With r²SCAN, we obtain for InZnSiN3 (Cc) a conduction-band effective mass of 0.25 m₀.

Calculations on γ-Y2Si2O7 (-2.25% biaxial strain in the (001) plane, other dimensions held) with PBEsol yield a conduction-band effective mass of 0.51 m₀.

With PET-MAD-S 1.6 (machine-learned potential), we obtain for YP (P63/mmc) a mean atomic volume of 28.1 Å³/atom. When YP (Fm-3m) is measured, the volume is 22.57 Å³/atom (diffraction).

With PBEsol, we obtain for CdB2ZrO6 (R-3) (-1% biaxial strain in the (0001) plane) a conduction-band effective mass of 0.63 m₀.